Simulation summary

Calculations on MgZnAl4O8 (space group F-43m, no. 216) (-0.75% isotropic strain within the (111) plane) with DFT (PBEsol) yield a mean electron effective mass of 0.36 m_e.
Calculations on Mn2CoNi (space group Pmmm, no. 47) (P = 4 GPa) with DFT (PBE) yield a volume of 11.0 Å³/atom.
Calculations on Al3Ti3C4 (space group P3m1, no. 156) (lattice fixed to that of Hf3Ti3C4) with DFT (r2SCAN) yield a density of states within about 0.2 eV of the Fermi level of 0.504 states/eV per atom.
Calculations on LaBaAlTiO6 (space group F-43m, no. 216) with DFT (PBEsol) yield a calculated band gap of 2.82 eV.
Calculations on CdSnO3 (space group C2/m) (+2.4% uniaxial strain along [010], other dimensions held) with DFT (PBE) yield a mean electron effective mass of 0.19 m_e.
With PET-OMat-S+D3(BJ) (machine-learned potential), we obtain for In2Ga2SSe3 (space group P3m1) a lowest optical phonon at the zone centre (negative if imaginary) of 19.42 cm⁻¹.
With DFT (PBE), we obtain for Al7As2Sb5 (space group R3m, no. 160) a density of 3.971 g/cm³, a mean distance to the nearest neighbour of 2.603 Å, a lattice constant a of 4.309 Å, a lattice constant c of 73.91 Å and a mean distance from the Al site to its 4 nearest neighbours of 2.640 Å.
With SCAN, we obtain for PtPdSi2 (space group Pmc21, no. 26) a density of states within about 0.2 eV of the Fermi level of 0.242 states/eV per atom.
Calculations on PbCd5Se6 (space group P3m1, no. 156) (-1.2% isotropic strain within the (0001) plane) with DFT (PBE) yield a volume of 31.0 Å³/atom.
With PET-MAD-S 1.6 (machine-learned potential), we obtain for NbMo3N4 (space group C2/m, no. 12) a shear modulus (Hill average) of 169.5 GPa and a Young's modulus (Hill average) of 424.8 GPa.
Calculations on CdZn3Te4 (space group P3m1) with DFT (PBEsol) yield a volume of 29.5 Å³/atom.
With revTPSS, we obtain for ZrNbSi2 (space group Pmc21, no. 26) a density of states within about 0.2 eV of the Fermi level of 0.454 states/eV per atom.
With DFT (PBEsol), we obtain for CaZrO2Se (space group P4/mmm) a shear modulus (Hill average) of 59.14 GPa, a Young's modulus (Hill average) of 150.4 GPa, an elastic constant C11 of 316.5 GPa, an elastic constant C12 of 82.08 GPa and an elastic constant C13 of 27.02 GPa.
Calculations on BaMnAu2 (space group P4/mmm, no. 123) (+1% isotropic strain within the (110) plane) with DFT (PBE) yield a density of states within about 0.2 eV of the Fermi level of 0.671 states/eV per atom, a mean Fermi velocity of 4.766 10⁵ m/s, a spin polarisation near the Fermi level of -42.46 % and a largest spin moment on one atom of 3.969 μB.
With DFT (r2SCAN), we obtain for wurtz-stannite Li2CdSnS4 (+3.6% biaxial strain parallel to (001), zero out-of-plane strain) a static dielectric constant of 8.1.
With PET-OMAD-S (machine-learned potential), we obtain for ZrSi2-type hafnium digermanide (+0.5% isotropic strain within the (001) plane) an energy relative to the unstrained cell of 0.445 meV/atom and a mean in-plane stress, positive in tension of 0.831 GPa.
Calculations on zinc telluride (space group F-43m, no. 216) (uniaxial strain ε = -4.5% along [110]) with DFT (PBE) yield a calculated band gap of 0.91 eV. Experiment gives unstrained ZnTe (F-43m) a band gap of 2.2 eV (approximate).
Calculations on Sn2GeSi3N8 (space group Pm, no. 6) (-3% isotropic strain within the (001) plane) with DFT (PBEsol) yield an energy relative to the unstrained cell of 23.10 meV/atom and a mean in-plane stress, positive in tension of -9.964 GPa.
With optB88-vdW, we obtain for NbMoSe2Te2 (space group P-6m2, no. 187) (+2% isotropic strain within the (0001) plane) a volume of 25.7 Å³/atom.
Calculations on Na2MgZnAs2 (space group P-4m2, no. 115) (+2% isotropic strain within the (001) plane) with DFT (PBEsol) yield a strain normal to the (001) plane of -1.183 %.
With rigid-ion Morse (force field), we obtain for zirconium dioxide (space group P42/nmc, no. 137) (uniaxial strain ε = -3% along [001]) (remark: doubtful: this method may have relaxed the cell to another structure than the given one; without LO-TO splitting) a highest zone-center phonon frequency of 801 cm-1. When unstrained ZrO2 (tetragonal, P42/nmc) is measured, the highest zone-centre phonon is 648 cm⁻¹ (powder, Raman spectroscopy).
Calculations on MgHfO3 (space group C2/m) with DFT (PBE) yield a mean distance from the Hf site to its 4 nearest neighbours of 1.962 Å.
Calculations on GaAlN2 (space group P3m1) (+3% biaxial strain in the (0001) plane) with DFT (PBE) yield a volume of 11.7 Å³/atom.
Calculations on titanium(II) sulfide (space group P63/mmc, no. 194) with BLYP yield a density of states within about 0.2 eV of the Fermi level of 0.581 states/eV per atom and a mean Fermi velocity of 2.561 10⁵ m/s.